| Compound | Space group | System | Method | Ionization potential (IP) [eV] | observed |
|---|---|---|---|---|---|
| Al2PAs | P-4m2 | (100) surface, 6.0 Å thick | DFT (PBE) | 5.46 | - |
| TiRbCsF6 | P3m1 | (11-20) surface, 9.1 Å thick | DFT (PBE) | 7.86 | - |
| GeSi2N4 | P21/m | (010) surface, 7.4 Å thick | r2SCAN meta-GGA | 6.08 | - |
| rhombohedral tungsten disulfide | - | 2D sheet, 2-layer stack | vdW-DF | 5.48 | WS2 (R3m): ionisation energy = 5.74 eV (film, 1 layer) |
| GeSiO4 | P21 | (001) surface, 7.0 Å film | DFT (PBEsol) | 8.07 | - |
| InGaAsSb | P3m1 | (11-20) surface, 8.7 Å film | DFT (PBE) | 4.86 | - |
| θ-alumina | C2/m | (100) surface, 5.8 Å thick | DFT-LDA | 7.33 | - |
| hexagonal diamond silicon | - | (11-20) surface, H-terminated 15.3 Å slab | DFT (PBEsol) | 4.48 | - |